DFT results

DFT (PBE) gives a neutral native bismuth interstitial in FeBiSc2O6 (R3) (40-site supercell) a maximum atomic displacement in the host lattice of 3.810 Å.
MS2 gives a sheet of MoSeTe (P63mc) (3-layer-thick film) (remark: doubtful) a CBM depth below vacuum of 5.60 eV.
DFT (PBEsol) gives In2B3N5 (Imm2) a theoretical VBM–CBM gap of 1.23 eV.
DFT (PBE) predicts that a sheet of gamma-GaSe (R3m) (4 layers) (remark: doubtful) has a CBM depth below vacuum of 4.14 eV. In experiments on GaSe (phase not stated), the electron affinity is 3.35 eV.
r2SCAN+D3(BJ) gives P-WCu2S4 a formation energy of -0.57 eV per atom.
DFT-LDA gives ZrTi2N3 (P-3m1) an electronic DOS in a window of about ±0.4 eV centered on the Fermi energy of 0.389 states/eV per atom.
DFT-LDA gives ordered PbS0.4Se0.6(110) (C2/m) (12.3 Å thick film) a CBM depth below vacuum of 4.03 eV.
MACE-MPA-0 (machine-learned potential) predicts that alpha-PbO2-type GeO2 (Pbcn) has a cell volume per atom of 9.6 A^3/atom. Experimentally, GeO2 (P42/mnm) has a volume of 9.22 Å³/atom (diffraction).
DFT (PBE) gives diamond (C) a cell volume per atom of 5.7 A^3/atom. In the lab, it shows a volume of 5.67 Å³/atom (diffraction).
SevenNet-0 (machine-learned potential) gives ordered Sc0.8Al0.2N (C2/m) a cell volume per atom of 10.9 A^3/atom.
DFT (PBEsol) predicts that the (11-20) surface of HfMoN2 (P-6m2) (4.5 Å film) has an electronic DOS in a window of about ±0.2 eV centered on the Fermi energy of 0.578 states/eV per atom.
DFT (PBE) predicts that ordered Sn0.5GeSi1.5N4 (Pm) has a theoretical largest Eg near the Fermi energy of 2.611 eV and a theoretical electronic gap between occupied and empty levels of 2.611 eV.
DFT (PBE) predicts that an indium-for-zinc substitution (site 2 of 2) in ordered Mg0.25Cd0.25Zn0.5S (R3m) (1 out of 8) (remark: doubtful) has a substitution energy of 1.42 eV.
DFT-LDA predicts that an iron-for-cobalt substitution in CoNiO2 (R-3m) (1 out of 7) has an electronic DOS in a window of about ±0.4 eV centered on the Fermi energy of 0.755 states/eV per atom, a DOS spin polarization near EF of -11.98 %, a net spin magnetic moment per cell of 1.061 μ_B and a largest atomic spin magnetic moment of 1.257 μ_B.
revPBE predicts that ordered Al0.75Ga0.25P (P-43m) has a theoretical VBM–CBM gap of 1.69 eV.
PET-OMAD-S (machine-learned potential) predicts that Nb2Ta2C3N (Cmm2) has a formation energy of -0.56 eV per atom.
DFT (PBEsol) gives PdAu (P4/nmm) an average electron speed at the Fermi level of 3.859 10⁵ m/s.
DFT (PBEsol) predicts that a neutral vacant oxygen site (site 2 of 2) in ordered ScGa0.5Al0.5O3 (R3) (40-site supercell, all Δμ = 0 relative to the elemental phases) has an energy of formation of 5.47 eV.
DFT (PBE) gives SiC(11-20) (P3m1) (9.3 Å thick film) an E_vac − EF of 4.79 eV. Experiment gives SiC (phase not stated) a work function of 3.5 eV (thermionic emission).
optB88-vdW predicts that MoGeSi(001) (Cmcm) (4.6 Å thick film) (remark: doubtful: it includes the strain energy of another functional's geometry) has a surface energy γ of 1.91 J m-2.
DFT (PBEsol) predicts that an antimony-for-lead substitution (site 1 of 2) in SnPb4Se5 (R-3m) (doped with 25% antimony) has a lattice parameter a of 4.347 Å, a cell parameter along the c axis of 50.30 Å, a mean dopant-site bond length (CN = 6) of 2.924 Å and a volumetric strain based on volume per atom of -1.977 %.
LAK predicts that Al3GaTe3Se (Immm) has a theoretical VBM–CBM gap of 0.00 eV.
HSE06 hybrid DFT gives ordered AlSb0.75As0.25 (P-43m) (remark: doubtful: it includes the strain energy of another functional's geometry) a mixing enthalpy with respect to F-43m AlAs and F-43m AlSb of 27.96 meV/atom.
DFT (PBE) predicts that a phosphorus-for-carbon substitution (next to 6 Nb) in AlNbHfC (P-3m1) (1 out of 8) has a substitution energy of 0.92 eV.